| Formula | Symmetry | System | Method | Remark | Result | lab value |
|---|---|---|---|---|---|---|
| Ge2SSe | P21/m | sheet, 2 layers | WC | - | electron effective mass 0.23 electron masses | - |
| scandium indium nitride Sc5In2N7 | C2/m, no. 12 | neutral vacancy on the scandium sublattice (V_{Sc}) (site 2 of 3), 42-site supercell, all Δμ = 0 relative to the elemental phases | DFT-PBE | - | formation energy 8.80 eV | - |
| α-lithium metagallate | - | (11-20) surface, thickness t = 8.7 Å | r2SCAN+D4 | doubtful: it includes the strain energy of another functional's geometry | surface energy 1.96 J/m² | - |
| wurtzite gallium mononitride | P63mc, no. 186 | (10-10) surface, thickness t = 8.3 Å | RPBE | - | electron affinity 3.78 eV | electron affinity = 4.06 eV ((10-10) face, scanning tunnelling spectroscopy in vacuum) |
| PdNiGe2 | Pmn21 | (100) surface, 7.1 Å film | DFT-PBE | - | work function 4.49 eV | - |
| lutetium scandium tantalum oxide LuScTa2O8 | P2, no. 3 | neutral lutetium-on-tantalum antisite (Lu_{Ta}) (site 1 of 2), cell size N_atoms = 24 | DFT-PBE | - | calculated widest gap near the Fermi level 4.252 eV; calculated gap between filled and empty levels 0.000 eV | - |
| 3R-niobium(IV) selenide | - | - | DFT-PBEsol | - | density of states within about 0.2 eV of the Fermi level 0.843 states/eV per atom; mean Fermi velocity 2.724 10⁵ m/s | - |
| Li2TaNbO6 | R-3 | (11-20) surface, 5.2 Å film | AM05 | - | electron affinity 3.47 eV | - |
| Cd2ZnSe2Te | Cm, no. 8 | neutral vacancy on the selenium sublattice (V_{Se}) (next to 2 Cd and 2 Zn), cell size N_atoms = 36 | DFT-PBEsol | - | mean outward shift of the defect site's first shell of neighbours -0.038 Å; largest shift of a host atom 0.795 Å | - |
| lanthanum yttrium oxide LaY3O6 | Cm, no. 8 | (0 1 0) surface, thickness t = 5.5 Å | DFT-PBE | - | ionization energy 3.84 eV | - |
| lithium rhodium arsenide LiRh2As | Fm-3m, no. 225 | (1 1 0) surface, thickness t = 8.3 Å | r2SCAN+rVV10 | - | density of states within about 0.2 eV of the Fermi level 0.516 states/eV per atom | - |
| MgCd2Te3 | P3m1 | (11-20) surface, 9.3 Å film | DFT-PBE | - | mean distance to the nearest neighbour 2.795 Å; distance between the film's outermost nuclei 7.512 Å; shortest distance between two atoms 2.763 Å | - |
| intermetallic TaNbRu2 | P4/mmm, no. 123 | (1 1 0) surface, thickness t = 8.7 Å | DFT-PBE | - | surface energy 2.36 J/m² | - |
| dhcp lanthanum metal | P63/mmc, no. 194 | (0001) surface, thickness t = 21.2 Å | DFT-PBE | - | work function 3.16 eV | La (P63/mmc): work function = 3.3 eV (value at 0 K) |
| CoCuSbAs | P3m1, no. 156 | (11-20) surface, thickness t = 5.7 Å | DFT-PBE | doubtful: it includes the strain energy of another functional's geometry | surface energy 1.16 J/m² | - |
| scandium indium gallium nitride ScInGaN3 | P3m1, no. 156 | - | PET-OMat-S (machine-learned potential) | - | bulk modulus 179 GPa | - |
| CsKH2F4 | I422, no. 97 | - | PBE+D3(BJ) | - | energy of mixing from CsHF2 and KHF2 in the I4/mcm structure 28.30 meV/atom | - |
| manganese antimonide MnSb4 | - | (110)-oriented film, ca. 8 Å thick, outermost antimony exchanged for bismuth | DFT-PBE | - | density of states within about 0.2 eV of the Fermi level 0.610 states/eV per atom; spin polarisation near the Fermi level 10.47 %; largest spin moment on one atom 3.556 μB | - |
| barium strontium platinum antimonide Ba2SrPt3Sb3 | R32, no. 155 | (10-10) surface, thickness t = 6.8 Å | DFT-PBEsol | - | surface energy 0.77 J/m² | - |
| intermetallic WMoPt3Al7 | P312, no. 149 | - | DFT-PBE | - | formation energy -0.41 eV per atom | - |
| YScAlN3 | P3m1 | O substituting for N (next to 3 Al and 3 Sc), 1 in 12 | DFT-PBEsol | doubtful: it includes the strain energy of another functional's geometry | substitution energy -2.84 eV | - |
| Zn4TeS3 | P-43m, no. 215 | - | Stillinger-Weber (force field) | - | volume 22.1 Å³ per atom | - |
| intermetallic Ag2CuIn | P3m1, no. 156 | (11-20) surface, thickness t = 8.9 Å | DFT-PBEsol | doubtful | density of states within about 0.2 eV of the Fermi level 0.410 states/eV per atom | - |
| 1T-stannic selenide | - | 2D form, 3 monolayers | PBE+D3(BJ) | - | mean distance to the nearest neighbour 2.729 Å; height between the outermost atoms 15.23 Å; mean spacing of the layers 6.015 Å | - |
| lutetium scandium nitride LuSc2N3 | P-3m1, no. 164 | - | MACE-MPA-0 (machine-learned potential) | - | bulk modulus 196 GPa | - |
| GaAs (gallium monoarsenide) | P3m1, no. 156 | - | DFT (r2SCAN) | - | lattice constant a 3.995 Å; lattice constant c 6.590 Å | - |
| titanium molybdenum silicide TiMoSi2 | P21/m, no. 11 | - | DFT-PBEsol | - | volume 14.2 Å³ per atom | - |
| In2CO | P-6m2, no. 187 | (11-20) surface, thickness t = 7.7 Å | DFT (LDA) | doubtful: it includes the strain energy of another functional's geometry | surface energy 0.93 J/m² | - |
| sodium lithium aluminum oxide NaLiAl2O4 | C2/m, no. 12 | (0 1 0) surface, thickness t = 5.7 Å | HSE06@PBE | - | calculated smallest direct gap 5.202 eV | - |
| normal spinel Zn2SnO4 | Fd-3m | neutral Sn vacancy, 28-atom cell | DFT-PBE | - | largest spin moment on one atom 0.604 μB | - |
| Cd2SeTe | R3m | (11-20) surface, 4.5 Å film | HSE06@PBE | - | calculated band gap 2.67 eV | - |
| hafnium zirconium tin oxide Hf2ZrSnO8 | Pmmm, no. 47 | substitutional niobium on the hafnium site (Nb_{Hf}) (site 1 of 2), substitution level 1/4 | PET-OMat-S (machine-learned potential) | - | substitution energy 3.49 eV | - |